Computed values

With DFT (PBEsol), we obtain for SnS2 in #227 a calculated band gap of 1.06 eV. In experiments on SnS2 (P-3m1), the band gap is 2.14 eV (300 K, optical absorption).

Calculations on In2Si in #225 with vdW-DF-cx (remark: doubtful) yield a density of states within about 0.2 eV of the Fermi level of 0.206 states/eV per atom.

With DFT (PBEsol), we obtain for ordered ZnS0.5Se0.25Te0.25 in #121 a volume of 22.0 Å³ per atom.

Calculations on Sc4AuAg2Cd in #166 (+1% [0001] uniaxial strain) with r2SCAN meta-GGA yield a lattice constant a of 4.844 Å, a lattice constant c of 24.00 Å, a density of 7.201 g/cm³, a mean distance to the nearest neighbour of 2.911 Å, a shortest distance from Cd to its first shell of neighbours of 3.014 Å and a longest distance from Cd to its first shell of neighbours of 3.342 Å.

Calculations on Zr6RuGa2 in #189 with DFT (PBEsol) yield a lowest optical phonon at the zone centre (negative if imaginary) of 100.6 cm⁻¹.

Calculations on Ti2CrPt9 in #123 (ε_biax = -3% in the (110) plane, all other strains zero) with DFT (PBEsol) yield a density of states within about 0.4 eV of the Fermi level of 0.660 states/eV per atom, a spin polarisation near the Fermi level of 45.44 %, a largest spin moment on one atom of 2.902 μB, an energy relative to the unstrained cell of 56.69 meV/atom and a mean in-plane stress, positive in tension of -22.10 GPa.

With DFT (PBEsol), we obtain for Hg5Al2 in #139 (under 2.5 GPa pressure) a volume of 20.3 Å³ per atom.

Calculations on TiInBr6 in R-3 with r2SCAN meta-GGA yield a lowest optical phonon at the zone centre (negative if imaginary) of 55.35 cm⁻¹.

Calculations on La2PdCuGe2 in #187 with PET-OMat-S (machine-learned potential) yield a volume of 22.8 Å³ per atom.

With r²SCAN+D3(BJ), we obtain for GaSbSe2Te in #156 a density of states within about 0.2 eV of the Fermi level of 0.097 states/eV per atom, an elastic constant C11 of 66.20 GPa, an elastic constant C12 of 52.22 GPa, an elastic constant C13 of 16.88 GPa, an elastic constant C33 of 46.58 GPa and an elastic constant C44 of 7.28 GPa.

With DFT (PBEsol), we obtain for Y2NiZn in #123 an elastic Debye temperature of 295.3 K.

Calculations on Sn2H2Cl4 in #14 (under 2 GPa pressure) with rVV10 yield a volume of 21.7 Å³ per atom.

With DFT-LDA, we obtain for Ba2IrCoCd4 in Amm2 a density of states within about 0.2 eV of the Fermi level of 0.808 states/eV per atom, a spin polarisation near the Fermi level of -27.33 % and a largest spin moment on one atom of 0.798 μB.

With r2SCAN meta-GGA, we obtain for Al2TiN3 in Cmmm a bulk modulus of 276 GPa.

With r2SCAN meta-GGA, we obtain for HfRhP in #62 (under biaxial strain of +3% in the (001) plane) a lattice constant a of 6.645 Å, a lattice constant b of 3.881 Å, a lattice constant c of 7.223 Å, a density of 11.14 g/cm³, a mean distance to the nearest neighbour of 2.495 Å and a shortest distance from Rh to its first shell of neighbours of 2.406 Å.

With RPA@r²SCAN, we obtain for HfPtO4 in #12 a formation energy of -1.91 eV per atom.

With r²SCAN+D3(BJ), we obtain for PtNb2S6 in C2/m a shortest distance from Nb to its first shell of neighbours of 2.476 Å and a longest distance from Nb to its first shell of neighbours of 2.607 Å.

With r2SCAN meta-GGA, we obtain for MnCo3Pd2Ni2 in #115 a lowest optical phonon at the zone centre (negative if imaginary) of 119.8 cm⁻¹.

With DFT (PBEsol), we obtain for CoNi2Li in #123 (at the lattice parameters of CoNi2Zn) an orbital moment of the most magnetic element of 0.075 μB.

Calculations on LaPdPtGe2 in C2 with MACE-MPA-0 (machine-learned potential) (remark: doubtful: it relaxed to a cell whose proportions differ from the given one's by over 8%) yield a transverse speed of sound in a polycrystal of 1.732 km/s and an elastic Debye temperature of 215.0 K.

With DFT (PBEsol), we obtain for TiPtPb in F-43m a shear modulus (Hill average) of 46.39 GPa, a Young's modulus (Hill average) of 125.0 GPa, an elastic constant C11 of 189.2 GPa, an elastic constant C12 of 110.2 GPa and an elastic constant C44 of 51.65 GPa.

Calculations on CdAl2C in #194 with DFT (PBEsol) yield a lowest optical phonon at the zone centre (negative if imaginary) of 25.92 cm⁻¹.

Calculations on CdClI in #11 (+1.2% [001] uniaxial strain) with DFT-LDA yield a calculated smallest direct gap of 2.147 eV.

With DFT-LDA, we obtain for NaCu2VS4 in #111 (at the lattice parameters of NaCu2VSe4) a mean electron effective mass of 2.60 electron masses.